Calculated properties

## Zr$_3$MoN$_4$ in Cmmm, orthorhombic, at 6 GPa
DFT-r2SCAN results
cell volume per atom: 11.3 Å^3/atom

## CaFCl in P4/nmm, tetragonal, under biaxial strain of +0.75% in the (001) plane
r²SCAN+D3(BJ) results
cell volume per atom: 16.9 Å^3/atom
measured: unstrained CaFCl (P4/nmm): volume 17.23 Å³/atom (diffraction)

## aluminum oxide in R3m, rhombohedral
DFT-PBEsol results
cell volume per atom: 9.1 Å^3/atom
measured: Al2O3 (R-3c): volume 8.47 Å³/atom (diffraction)

## C15 NbCo$_2$ in Fd$\bar{3}$m, cubic, under biaxial strain of +3% in the (001) plane
PET-OMat-S (machine-learned potential) results
cell volume per atom: 13.1 Å^3/atom
measured: unstrained NbCo2 (Fd-3m): volume 12.95 Å³/atom (diffraction)

## GeSi$_2$O$_6$ in C222, orthorhombic, uniaxial strain ε = +1% along [100]
DFT-PBE results
cell volume per atom: 15.2 Å^3/atom

## CdZnSe2 in P63mc, +1.5% biaxial strain in the (0001) plane
DFT-PBEsol results
cell volume per atom: 25.7 Å^3/atom

## InGaSeTe in Ima2, orthorhombic, under biaxial strain of +2% in the (001) plane
MACE-MPA-0 (machine-learned potential) results
cell volume per atom: 30.2 Å^3/atom

## ordered Sn$_{0.5}$Ge$_{0.5}$ in P6$_3$/mmc, hexagonal
DFT-r2SCAN results
cell volume per atom: 24.0 Å^3/atom

## CoNi$_7$Al$_8$ in Pmmm, orthorhombic, under biaxial strain of -0.5% in the (001) plane
MACE-MPA-0 (machine-learned potential) results
cell volume per atom: 11.9 Å^3/atom

## LaFe$_2$P$_2$ in I4/mmm, tetragonal
MACE-MPA-0 (machine-learned potential) results
cell volume per atom: 15.6 Å^3/atom

## Fe3SO6 in R3
PET-OMat-S (machine-learned potential) results
cell volume per atom: 12.6 Å^3/atom

## Pb$_{11}$Bi in Pmm2, orthorhombic
PET-MAD-S 1.6 (machine-learned potential) results
cell volume per atom: 31.4 Å^3/atom